Computed values

compound & space group & case & method & remark & result & experiment \\
\hline
hcp Au & P6$_3$/mmc & - & EAM (force field) & - & bulk elastic modulus 169 GPa & Au (phase not stated): bulk modulus = 167 GPa (300 K, isothermal, from equation-of-state fit) \\
triclinic HfGeZr$_2$O$_8$ & P1 & -1.5% uniaxial strain along [100] & WC & - & theoretical band gap E$_g$ 3.92 eV & - \\
fluorite-type CoSi2 & Fm-3m & +1.2% biaxial strain in the (001) plane & r2SCAN & without LO-TO splitting & highest-frequency Γ mode without LO–TO splitting 353 1/cm & - \\
Cs$_2$AgSbCl$_6$ double perovskite & - & -1.5% biaxial strain in the (001) plane & PBEsol & - & average ε$_∞$ 4.924; zero-frequency electronic refractive index (directional average) 2.219; linear birefringence (e-ray index minus o-ray index) -0.058 & - \\
cubic CsGeCl$_3$ & - & - & PET-OMAD-S (machine-learned potential) & - & average volume per atom 28.3 Å³/atom & - \\
hexagonal La$_2$Sc$_2$Si$_3$ & P$\bar{6}$m2 & - & PBEsol & - & enthalpy of formation -0.32 eV/atom & - \\
orthorhombic WMo$_3$S$_8$ & Imm2 & -1% biaxial strain in the (010) plane & PBE+D3(BJ) & - & average volume per atom 17.0 Å³/atom & - \\
monoclinic H$_2$CdGeO$_4$ & Pm & +1% biaxial strain in the (001) plane & PBEsol & - & hole effective mass (harmonic mean over directions) 1.511 m_0 & - \\
CrSBr & - & 2D slab, +2.4% uniaxial strain in its plane, at right angles to a shortest lattice vector, other dimensions held & r2SCAN & - & E$_{vac}$ − E$_{CBM}$ 5.72 eV & - \\
tetragonal HfZr$_3$O$_8$ & P$\bar{4}$m2 & +3% biaxial strain in the (001) plane & rSCAN & - & theoretical band gap E$_g$ 4.03 eV & - \\
CuSn3O4 & P4mm & - & rev-vdW-DF2 & - & volumetric mass density 5.991 g/cm³; average nearest-neighbor distance 2.136 Å; length of lattice vector a 3.844 Å; c lattice constant 9.073 Å; average of the 4 shortest interatomic distances from the Cu site 1.954 Å & - \\
AgAuCuBi & P3m1 & - & PBEsol & - & electronic DOS in a window of about ±0.2 eV centered on the Fermi energy 0.413 states/eV per atom; ⟨v$_F$⟩ 7.654 10⁵ m/s & - \\
orthorhombic GeSiO$_4$ & C222$_1$ & +2% uniaxial strain along [001] & PBE & - & theoretical band gap E$_g$ 4.19 eV & - \\
SnCd3S4 & Cmmm & - & PBEsol & - & volumetric mass density 5.868 g/cm³; average nearest-neighbor distance 2.715 Å; length of lattice vector a 7.743 Å; unit-cell parameter b 10.96 Å; c lattice constant 3.895 Å; average of the 6 shortest interatomic distances from the Cd site 2.726 Å & - \\
tetragonal Fe$_2$Co & I4/mmm & - & WC & not the ground state & magnetization M 1.59 μB/atom & - \\
rhombohedral Si$_5$C$_3$Ge$_2$ & R3m & +3% biaxial strain in the (0001) plane & PBE & - & electronic DOS in a window of about ±0.2 eV centered on the Fermi energy 0.193 states/eV per atom; average of the two in-plane principal stresses (tension taken as positive) 3.651 GPa & - \\
monoclinic BiSbSe$_3$ & Cc & - & PBE & - & average volume per atom 30.5 Å³/atom & - \\
trigonal Y$_2$Sc$_3$AlN$_6$ & P3m1 & - & SevenNet-l3i5 (machine-learned potential) & without LO-TO splitting & highest-frequency Γ mode without LO–TO splitting 683 1/cm & - \\
rhombohedral LuAu$_3$Al$_7$ & R$\bar{3}$c & - & PBE & - & enthalpy of formation -0.49 eV/atom & - \\
GaAlP2 & P-4m2 & - & PBE+D3(BJ) & without LO-TO splitting & highest-frequency Γ mode without LO–TO splitting 441 1/cm & - \\
tetragonal Cd$_2$HgTe$_3$ & I$\bar{4}$m2 & - & r2SCAN & without LO-TO splitting & highest-frequency Γ mode without LO–TO splitting 147 1/cm & - \\
monoclinic SnGeSi$_2$O$_8$ & C2 & +3% biaxial strain in the (001) plane, other dimensions held & PET-MAD-S 1.6 (machine-learned potential) & - & strain energy 3.274 meV per atom; average of the two in-plane principal stresses (tension taken as positive) 1.100 GPa & - \\
monoclinic Li$_5$SbO$_5$ & C2/m & -3% uniaxial strain along [001] & GLLB-SC & - & conduction-band effective mass 0.63 m_0 & - \\
hexagonal KScSiO$_4$ & P6$_3$ & on the lattice of KAlSiO4 & PBEsol & - & theoretical minimum direct band gap 4.591 eV & - \\
orthorhombic SiGe & Pmma & -3% biaxial strain in the (100) plane & PBE & - & average volume per atom 21.1 Å³/atom & - \\
cubic Mg$_3$CTe & Pm$\bar{3}$m & +0.8% biaxial strain in the (001) plane & PBEsol & doubtful & static k value 29.3 & - \\
alpha-NaH$_2$N & - & +4.5% uniaxial strain along [001] & PBEsol & without LO-TO splitting & highest-frequency Γ mode without LO–TO splitting 3355 1/cm & unstrained NaH2N (Fddd): highest zone-centre phonon = 3261 cm⁻¹ (powder, 295 K, Raman spectroscopy) \\
trigonal Al$_4$As$_3$Sb & P3m1 & - & AM05 & - & hole effective mass (harmonic mean over directions) 0.260 m_0 & - \\
cubic Co$_3$As$_4$O$_6$F$_6$ & I$\bar{4}$3m & - & r2SCAN & - & max. atomic spin moment m$_s$ 2.730 Bohr magnetons & - \\
monoclinic K$_2$SnGeCl$_6$ & Pm & -1.5% biaxial strain in the (100) plane & PBEsol+D3(BJ) & - & theoretical minimum direct band gap 3.118 eV & - \\
SrCaScIrO6 & F-43m & - & PBE & doubtful: it includes the strain energy of another functional's geometry & enthalpy of formation -2.33 eV/atom & - \\
Ga3Al2BN6 & P3m1 & - & GLLB-SC & - & theoretical minimum direct band gap 4.189 eV & - \\